Simulation summary

We ran mTASK on rock-salt LiBr in Fm-3m (on the r2SCAN structure) and found that its calculated least direct gap is 9.14 eV. Measurements on it find a band gap of 7.6 eV (rock salt, mostly low-temperature values).
We ran B3LYP on DyFeO₃ orthoferrite (remark: of the electrons alone, at long wavelengths) and found that its refractive index is 2.30 and its birefringence is 0.0592. In the lab, it shows a size of the birefringence of 0.034 (orthorhombic perovskite, at 633 nm).
When 3R-AgGaO₂ is calculated with vdW-DF3-opt2, the lattice constant a is 3.007 Å and the lattice constant c is 18.659 Å. Measurements on it find a = 2.989, c = 18.523 Å (3-layer polytype, powder XRD).
We ran DD-RSH-CAM on Ti₃O₅(OH)₂ in C2/m (structure from r2SCAN with the rVV10 vdW correction) and found that its calculated band gap is 6.41 eV. Experimentally, Ti3O5(OH)2 (layered trititanate, C2/m) has a band gap of 3.65 eV (nanostructure, UV-vis diffuse reflectance).